Calculated properties

trigonal InAlGaP3 (space group P3m1, no. 156); SevenNet-l3i5 (machine-learned potential); volume per atom: 23 A^3/atom
MnP-type PdGe; DFT (PBEsol); a-axis length: 5.708 angstrom; cell length b: 3.579 angstrom; c lattice constant: 6.196 angstrom; density: 9.394 g/cm3; nearest-neighbor distance averaged over all atoms: 2.483 angstrom; closest atom–atom distance: 2.483 angstrom [experiment: a = 5.8, b = 3.5 Å (powder, X-ray diffraction, on the paper's own axes)]
Sn2PbGeSi8 (space group Cm); DFT (PBE); calculated bandgap energy: 0.0 eV
rhombohedral AlYO3 (space group R32, no. 155), Zn_{Al} defect, 1 in 8; PBE+U; calculated max. energy gap near E_F: 4.106 eV; calculated ε(lowest unoccupied) − ε(highest occupied): 0.000 eV
rhombohedral TiHfBN (space group R3m, no. 160), Na_{Hf} defect, 1 in 7; DFT (PBE); substitutional energy: 5.1 eV
tetragonal AlLiO2 (space group P41212, no. 92), (001) facet, 4.7 Å film; DFT (PBEsol); surface energy per unit area: 1.7 J/m^2
NaMo3Se3 (space group P63/m), (0001) surface, 6.8 Å film; DFT (PBE); surface energy per unit area: 0.9 J/m^2
AlB2-type TiB2, neutral O_{i} defect, 24-atom cell; r2SCAN meta-GGA; electronic density of states near the Fermi level (within about 0.4 eV): 0.174 states/eV per atom
zinc-blende Si0.5Ge0.5, N_{Ge} defect, 1 in 16; PET-MAD-S 1.6 (machine-learned potential); substitutional energy: 1.4 eV
hexagonal YSeH (space group P-6m2, no. 187), (11-20) facet, 5.7 Å film; DFT (PBEsol); ionization energy: 4.3 eV
MoSe2, Nb substituting for Mo in a sheet, 14.3% Nb; WC; work function: 5.4 eV
tetragonal SnSi2 (space group I41/amd, no. 141), (101) facet, 4.0 Å film, hydrogen-capped; r2SCAN meta-GGA; E_surf with the bulk solid and H2 molecules as reference states: 0.209 J/m^2